Calculated properties

Task: estimate the HSE03 result for a (100) slab of Ge$_3$Si [P-4m2, tetragonal] (13.9 Å film, hydrogen-capped).
Answer: theoretical E$_g$^dir 1.329 eV

Q: What does HSE06 give for LiBaBi [P-6m2, hexagonal]?
A: The theoretical E$_g$^dir is 0.877 eV.

Q: What does HSE06@PBE give for a (010) slab of GeSiO$_4$ [Cmmm, orthorhombic] (6.1 Å film)?
A: The theoretical E$_g$^dir is 4.232 eV.

Q: What does LDA give for a (110)-oriented film of indium(III) arsenide (about 11 Å thick)?
A: The theoretical E$_g$^dir is 0.540 eV.

Task: estimate the r²SCAN+D3(BJ)-ATM result for a (010) slab of indium sesquioxide [Pbcn, orthorhombic] (8.3 Å film).
Answer: theoretical E$_g$^dir 0.803 eV
Experiment gives bulk In2O3 (cubic bixbyite, Ia-3) a band gap of 2.7 eV (single crystal, photoemission).

Q: What does PBEsol+D3 give for wurtzite AlN [P63mc]?
A: The theoretical E$_g$^dir is 4.195 eV.
As measured, it has a band gap of 6.23 eV (300 K).

Q: What does LDA give for a 2D sheet of BiSbTe$_3$ [R3m, rhombohedral] (1 layer)?
A: The theoretical E$_g$^dir is 0.994 eV.

Task: estimate the LDA result for a (11-20) slab of Ga$_3$AlAs$_4$ [R3m, rhombohedral] (8.0 Å film).
Answer: theoretical E$_g$^dir 1.357 eV
In the lab, Ga0.75Al0.25As (alloy, F-43m) shows a band gap of 1.81 eV (film, 300 K, direct, reflectivity).

Task: estimate the r2SCAN result for a (11-20) slab of Al$_3$PAs$_2$ [P3m1, trigonal] (9.9 Å film).
Answer: theoretical E$_g$^dir 1.409 eV

Q: What does r2SCAN give for orthorhombic germanium monosulfide [Pnma, orthorhombic]?
A: The theoretical E$_g$^dir is 1.545 eV.
Experiment gives GeS (Pnma) a smallest direct gap of 1.59 eV (single crystal, 295 K, photoreflectance).

Task: estimate the HSE06@PBE result for a (11-20) slab of aluminum monoxycarbide [P-6m2, hexagonal] (8.6 Å film).
Answer: theoretical E$_g$^dir 3.630 eV

Q: What does PBE give for a (110)-oriented film of aluminium phosphide (about 8 Å thick)?
A: The theoretical E$_g$^dir is 1.817 eV.